DFT results

NiAlGe (space group F-43m, No. 216) | WC | mean density of states in a window of roughly ±0.2 eV centred on E_F: 0.343 states/eV per atom | avg. Fermi velocity v_F: 8.912 10⁵ m/s
tungsten mononitride (space group Pm-3m, No. 221) | DFT (PBEsol) (remark: without LO-TO splitting) | highest Γ-point phonon frequency: 619 1/cm
SnPbSeTe (space group P6_3mc, No. 186) | evGW0@r²SCAN | calculated bandgap: 1.01 eV
MgCd4S2Se3 (space group R3m, No. 160) | rVV10 | calculated bandgap: 0.55 eV
La2Sn2S3OCl2 (space group Pm, No. 6), on the lattice of La2Pb2S3OCl2 | hybrid DFT (HSE06) | calculated bandgap: 1.96 eV
chalcopyrite MgSiN2 (space group I-42d) | B1WC | calculated bandgap: 4.64 eV [measured: MgSiN2 (wurtzite-type superstructure, orthorhombic, Pna21): band gap = 5.6 eV (powder, X-ray absorption and emission spectroscopy)]
ordered Cd0.2Mg0.8O (space group I-4m2, No. 119), +6.75% shear strain between [001] and [100] | r²SCAN+D4 | mean clamped-ion dielectric constant: 3.265 | n_∞ (orientational average): 1.807
SrSc2In3 (space group P4/mmm, No. 123) | DFT (PBEsol) | bulk elastic modulus: 54 GPa
Au4AgSn3 (space group Pmm2, No. 25), -2% uniaxial strain along [001] | DFT (r2SCAN) | unit-cell parameter a: 4.370 Å | b: 5.686 Å | unit cell dimension c: 7.131 Å | crystal density: 11.73 g/cm3 | mean distance to the closest neighbouring atom: 2.816 Å | minimum distance from Ag to its nearest neighbors: 2.822 Å
SrAlGaS4 (space group I222, No. 23) | DFT (r2SCAN) | E_f: -1.53 eV per atom
SnPb5SiC (space group I-4, No. 82) | PET-OMat-S (machine-learned potential) (remark: doubtful: the cell and its end members may not have kept one structure) | mixing enthalpy with respect to I-4 SnPb5Si2 and I-4 SnPb5C2: 8.120 meV/atom
HfNbP2 (space group R3m) | hybrid DFT (HSE06) | volume per atom: 16.8 Å^3/atom